ScVGe2 (Pmn21) / GGA-PBE / unit-cell parameter a: 3.740 Å / unit-cell parameter b: 6.907 Å / unit cell dimension c: 5.203 Å / calculated density: 5.958 g/cc / average nearest-neighbour interatomic distance: 2.593 Å / mean nearest-neighbour (NN) distance of germanium for a coordination number of 9: 2.702 Å
Sb₂Se₃, nanosheet, two monolayers in the same orientation, selenium above antimony / PBE+D3(BJ) / unit-cell parameter a: 4.005 Å / average nearest-neighbour interatomic distance: 2.831 Å / thickness between the outermost atoms: 16.60 Å / center-to-center interlayer distance: 9.718 Å
WSeTe, sheet, two layers, turned 180°, Se over Te / PBE+D3(BJ) / unit-cell parameter a: 3.386 Å / average nearest-neighbour interatomic distance: 2.603 Å / thickness between the outermost atoms: 10.78 Å / center-to-center interlayer distance: 7.266 Å
TaS₂ (tantalum sulfide), nanosheet, bilayer, 180° twist, S on top of Ta / PBE+D3(BJ) / unit-cell parameter a: 3.306 Å / average nearest-neighbour interatomic distance: 2.470 Å / thickness between the outermost atoms: 9.177 Å / center-to-center interlayer distance: 6.034 Å
B₂S₂Te, nanosheet, bilayer, 180° twist, S on top of B / PBE+D3(BJ) / unit-cell parameter a: 3.098 Å / average nearest-neighbour interatomic distance: 2.044 Å / thickness between the outermost atoms: 16.11 Å / center-to-center interlayer distance: 9.624 Å
PtPdTe₄ (platinum palladium telluride) (P2/m, #10) / PBE+D3(BJ) / unit-cell parameter a: 5.081 Å / unit-cell parameter b: 4.050 Å / unit cell dimension c: 7.017 Å / calculated density: 9.337 g/cc / average nearest-neighbour interatomic distance: 2.700 Å / β (conventional cell): 90.24 °
PbI₂ (lead iodide), nanosheet, bilayer, parallel stacking, I above subsurface I / r2SCAN+D3(BJ) / unit-cell parameter a: 4.579 Å / average nearest-neighbour interatomic distance: 3.244 Å / thickness between the outermost atoms: 10.88 Å / center-to-center interlayer distance: 7.122 Å
SbGaSe₂S, nanosheet, bilayer, parallel stacking, Se over Se / PBE+D3(BJ) / unit-cell parameter a: 3.827 Å / average nearest-neighbour interatomic distance: 2.626 Å / thickness between the outermost atoms: 15.38 Å / center-to-center interlayer distance: 9.069 Å
MoSSe, nanosheet, two monolayers in the same orientation, selenium above sulfur / PBE+D3(BJ) / unit-cell parameter a: 3.214 Å / average nearest-neighbour interatomic distance: 2.446 Å / thickness between the outermost atoms: 10.07 Å / center-to-center interlayer distance: 6.824 Å
antifluorite Na₂Se / r²SCAN / unit-cell parameter a: 6.770 Å / calculated density: 2.674 g/cc / average nearest-neighbour interatomic distance: 2.932 Å / mean nearest-neighbour (NN) distance of sodium for a coordination number of 4: 2.932 Å; vs measured: a = 6.823 Å (antifluorite), density = 2.62 g/cm³ (298 K)
chalcopyrite ZnSnSb₂ / r²SCAN / unit-cell parameter a: 6.313 Å / unit cell dimension c: 12.67 Å / calculated density: 5.623 g/cc / average nearest-neighbour interatomic distance: 2.693 Å / mean nearest-neighbour (NN) distance of antimony for a coordination number of 4: 2.740 Å; vs measured: a = 6.28, c = 12.56 Å (chalcopyrite), density = 5.752 g/cm³ (chalcopyrite, X-ray)
CrSe₂ (chromium selenide), nanosheet, two monolayers in the same orientation, selenium above chromium / rVV10 / unit-cell parameter a: 3.491 Å / average nearest-neighbour interatomic distance: 2.512 Å / thickness between the outermost atoms: 9.102 Å / center-to-center interlayer distance: 6.103 Å
Li2HfTa (Pmm2) / GGA-PBEsol / unit-cell parameter a: 2.813 Å / unit-cell parameter b: 5.332 Å / unit cell dimension c: 4.901 Å / calculated density: 8.431 g/cc / average nearest-neighbour interatomic distance: 2.779 Å / mean nearest-neighbour (NN) distance of tantalum for a coordination number of 12: 2.965 Å
NiFe intermetallic (P-6m2, #187) / GGA-PBEsol / unit-cell parameter a: 2.472 Å / unit cell dimension c: 4.059 Å / calculated density: 8.855 g/cc / average nearest-neighbour interatomic distance: 2.472 Å / mean nearest-neighbour (NN) distance of iron for a coordination number of 12: 2.476 Å; vs measured: NiFe (tetrataenite, P4/mmm): density = 8.28 g/cm³
In₂PAs (P-4m2, #115) / r²SCAN / unit-cell parameter a: 4.249 Å / unit cell dimension c: 6.001 Å / calculated density: 5.142 g/cc / average nearest-neighbour interatomic distance: 2.588 Å / mean nearest-neighbour (NN) distance of indium for a coordination number of 4: 2.601 Å
In2Te3, sheet, two layers, turned 180°, Te over Te / PBE+D3(BJ) / unit-cell parameter a: 4.207 Å / average nearest-neighbour interatomic distance: 2.931 Å / thickness between the outermost atoms: 17.96 Å / center-to-center interlayer distance: 10.90 Å
HfSSe (P3m1, #156) / PBE+D3(BJ) / unit-cell parameter a: 3.655 Å / unit cell dimension c: 5.926 Å / calculated density: 7.012 g/cc / average nearest-neighbour interatomic distance: 2.579 Å / mean nearest-neighbour (NN) distance of selenium for a coordination number of 3: 2.668 Å
Sb₂SeTe₂, nanosheet, bilayer, parallel stacking, Te over Te / PBE+D3(BJ) / unit-cell parameter a: 4.172 Å / average nearest-neighbour interatomic distance: 2.951 Å / thickness between the outermost atoms: 17.05 Å / center-to-center interlayer distance: 9.792 Å
Ir₂Pd₃ intermetallic (Immm, #71) / GGA-PBEsol / unit-cell parameter a: 2.720 Å / unit-cell parameter b: 3.872 Å / unit cell dimension c: 13.56 Å / calculated density: 16.37 g/cc / average nearest-neighbour interatomic distance: 2.679 Å / mean nearest-neighbour (NN) distance of palladium for a coordination number of 12: 2.726 Å
PbTiN2 (Ima2) / GGA-PBEsol / unit-cell parameter a: 5.914 Å / unit-cell parameter b: 8.028 Å / unit cell dimension c: 5.274 Å / calculated density: 7.510 g/cc / average nearest-neighbour interatomic distance: 2.020 Å / mean nearest-neighbour (NN) distance of titanium for a coordination number of 4: 1.921 Å
GaTe (gallium telluride), nanosheet / PBE+D3(BJ) / unit-cell parameter a: 4.071 Å / average nearest-neighbour interatomic distance: 2.561 Å / thickness between the outermost atoms: 5.018 Å
Ag₂CuIn intermetallic (Pmm2, #25) / r²SCAN / unit-cell parameter a: 3.088 Å / unit-cell parameter b: 4.609 Å / unit cell dimension c: 4.811 Å / calculated density: 9.558 g/cc / average nearest-neighbour interatomic distance: 2.823 Å / mean nearest-neighbour (NN) distance of silver for a coordination number of 12: 2.900 Å
Ti₂InN MAX phase / r²SCAN / unit-cell parameter a: 3.073 Å / unit cell dimension c: 14.04 Å / calculated density: 6.495 g/cc / average nearest-neighbour interatomic distance: 2.318 Å / mean nearest-neighbour (NN) distance of indium for a coordination number of 12: 3.024 Å; vs measured: a = 3.077, c = 14.021 Å (powder, X-ray diffraction), density = 6.54 g/cm³ (theoretical density from lattice parameters)
Pt₂SeTe, nanosheet, two monolayers in the same orientation, selenium above platinum / PBE+D3(BJ) / unit-cell parameter a: 3.836 Å / average nearest-neighbour interatomic distance: 2.529 Å / thickness between the outermost atoms: 10.85 Å / center-to-center interlayer distance: 6.875 Å